Lattice constant c: calculated and measured

### Tl2CdSiTe4 (I-42m)
| source | value | notes |
|---|---|---|
| HSE06 | 7.123 Å | calculated |
| expt. | 7.029 Å | tetragonal |

### Ag2F (P-3m1)
| source | value | notes |
|---|---|---|
| LDA | 5.685 Å | calculated |
| expt. | 5.691 Å | anti-CdI2 type |
| expt. | 5.701 Å | trigonal (C6) |

### USi2 (I41/amd)
| source | value | notes |
|---|---|---|
| HSE06 | 14.66 Å | calculated |
| PBEsol | 13.98 Å | calculated |
| PBE | 14.19 Å | calculated |
| OFR2 | 14.06 Å | calculated |
| r2SCAN | 14.08 Å | calculated |
| B3LYP | 15.05 Å | calculated |
| r2SCAN0 | 14.67 Å | calculated |
| LDA | 13.94 Å | calculated |
| expt. | 14.154 Å | diffraction |

### CsMo3Te3 (P63/m)
| source | value | notes |
|---|---|---|
| r2SCAN | 4.608 Å | calculated |
| expt. | 4.601 Å | Tl2Mo6Se6 type, single crystal, X-ray diffraction |
| expt. | 4.6 Å | - |
| expt. | 4.596 Å | - |